Simulation summary

ordered Hf$_{0.5}$Zr$_{0.5}$N [C2/m], (010) facet, 4.8 Å thick film
functional: GGA-PBEsol
electron work function: 3.47 eV

Sr$_2$VO$_4$, (001)-oriented film, approximately 13 Å thick, with Ba on the outermost Sr sites
functional: GGA-PBEsol
electron work function: 1.14 eV

β-gold monoselenide, (010) facet, 5.6 Å thick film
functional: r²SCAN
electron work function: 4.85 eV

LuNi$_2$Ge$_2$ [I4/mmm], (100) facet, 8.1 Å thick film
functional: AM05
electron work function: 4.29 eV

ZrTiSi2, (010) film, about 14 Å thick (on the ordered crystal's own axes), with Ta for the outermost Zr
functional: GGA-PBE
electron work function: 3.52 eV

RhPt [R-3m], (11-20) surface, 8.2 Å film
functional: RPBE
electron work function: 4.90 eV

rock-salt titanium(IV) carbide, (001) facet, 8.6 Å thick film
functional: vdW-DF-C09
electron work function: 4.45 eV
experiment: work function = 3.8 eV ((001) face, experiment quoted from Oshima et al.)

GaAl$_2$N$_2$As [I-4m2], (100) facet, 5.1 Å thick film
functional: GGA-PBEsol
electron work function: 3.99 eV

CoAgCu$_2$Al$_6$ [P3m1], (11-20) facet, 8.3 Å thick film
functional: GGA-PBEsol
electron work function: 4.58 eV

C, N substituting for C in a sheet, 3.12% N
functional: HSEsol
electron work function: 3.56 eV

elemental phosphorus, Zn on a lattice site in a sheet, sublattice concentration 1/32
functional: r²SCAN
electron work function: 5.83 eV

gamma-nickel, (311) facet, 11.4 Å thick film
functional: GGA-PBE
electron work function: 4.26 eV
experiment: Ni (Fm-3m): work function = 5.22 eV

gamma-titanium monoaluminide, (110) facet, 5.9 Å thick film
functional: GGA-PBEsol
electron work function: 4.12 eV

VWCN [R3m], (11-20) facet, 4.5 Å thick film
functional: r2SCAN+rVV10
electron work function: 4.66 eV

CoCuAl2 [P4/mmm], (110) surface, 12.2 Å film
functional: LDA
remark: doubtful
electron work function: 4.79 eV

orthorhombic nickel monogermanide, (010) facet, 3.4 Å thick film
functional: LDA
electron work function: 4.75 eV